DFT results

compound; symmetry; system; experimental value; theory; remark; result
Ru4SiPd; P-6m2; -; -; PBE; -; "density ρ 10.62 g/cm³; mean nearest-neighbour (NN) spacing 2.521 Å; unit-cell edge length a 4.293 Å; lattice parameter c 5.278 Å; mean bond length between the Pd site and its 11 nearest neighbours 2.683 Å"
Ga2TeSe; P63mc; -; GaTe0.5Se0.5 (alloy, monoclinic, C2/m): band gap = 1.8 eV (nanostructure, photoluminescence); GW (G₀W₀@PBE); doubtful: the step to a band edge, which was taken from another method's bands, may not hold here; computed direct gap Eg,dir 0.874 eV
AlScLu₂O₆; I4/m; at a pressure of 4 GPa; -; r2SCAN; -; average volume per atom 10.7 A^3/atom
GeHf₂O₆; C222; -; -; PBE+U; -; electron band mass 0.67 m₀
Zr2SeS; Imm2; -; -; PBEsol; -; D(E) averaged from about 0.2 eV below to about 0.2 eV above EF 0.103 states/eV per atom
HgYCsSe₃; Cmcm; +2% biaxial strain in (001), no Poisson relaxation; -; PET-OMat-S (machine-learned potential); -; "strain-induced change in total energy 3.922 meV per atom; average in-plane stress (σxx + σyy)/2 (tensile > 0) 0.918 GPa"
MoHfN₂; P6̄m2; +2% equibiaxial strain in (0001); -; PBEsol; -; D(E) averaged from about 0.2 eV below to about 0.2 eV above EF 0.654 states/eV per atom
Ni₃CoTi₂Si₆; Amm2; uniaxial [001] strain of +3%, laterally clamped; -; PBE; -; D(E) averaged from about 0.4 eV below to about 0.4 eV above EF 0.329 states/eV per atom
Sn₂LuKO₆; P4/mmm; -; -; HSE06@PBE; -; computed bandgap energy 3.10 eV
Bi2O2Se; I4/mmm; -1.6% uniaxial strain along [001]; -; PBE+D3(BJ); -; "strain-induced change in total energy 1.758 meV per atom; σ_uniaxial (tensile > 0) -1.750 GPa"
PtLi₂; P6₃/mmc; -; -; PBE; -; D(E) averaged from about 0.2 eV below to about 0.2 eV above EF 0.152 states/eV per atom
AgLaNb2O7; I-4m2; -; AgLaNb2O7 (I41/acd): volume = 14.63 Å³/atom (diffraction); SevenNet-l3i5 (machine-learned potential); -; average volume per atom 15.3 A^3/atom
HfSiC₂; P3m1; -3% equibiaxial strain in (0001); -; PBE; -; electron band mass 0.99 m₀
ordered Hf₀.₅Ti₀.₅O₂; Pc; -; -; PBEsol; -; average volume per atom 10.5 A^3/atom
Na₂SeCl₃I₃; R3m; at a pressure of 2 GPa; -; PBEsol; -; "density ρ 3.849 g/cm³; mean nearest-neighbour (NN) spacing 2.688 Å; mean bond length between the Na site and its 12 nearest neighbours 3.636 Å"
ordered BaZr₀.₅Ti₀.₅O₃; P4/mmm; -0.5% equibiaxial strain in (110); -; PBE; doubtful; hole conductivity effective mass (directional harmonic mean) 1.353 m₀
BiCu₄Li₂AsO₈; P4mm; -; -; SevenNet-0 (machine-learned potential); -; average volume per atom 12.4 A^3/atom
Cs₄Si₃Se₃; Fmm2; -; -; PBEsol; -; computed bandgap energy 0.00 eV
Ag4CuNiIn2; Pmm2; -; -; MACE-MPA-0 (machine-learned potential); -; average volume per atom 17.2 A^3/atom
ordered Cd₀.₂₅Mg₀.₇₅O; P3m1; +1.8% shear deformation between [0001] and [112̄0]; -; MACE-MPA-0 (machine-learned potential); -; "strain-induced change in total energy 0.430 meV per atom; shear stress τ 0.577 GPa"
bismuth scandate; I4/mcm; -; -; PBE; -; enthalpy of formation -2.21 eV/atom
ordered Ti₀.₅Hf₀.₅N; P6̄m2; -; -; r2SCAN; doubtful: it includes the strain energy of another functional's geometry; enthalpy of formation -1.82 eV/atom
Bi2AlFeO6; R3; -; -; PBEsol; "not the ground state; doubtful"; hole conductivity effective mass (directional harmonic mean) 4.553 m₀
Os₃MnLa₅O₁₆; P1̄; -; -; PBE+U; -; enthalpy of formation -2.80 eV/atom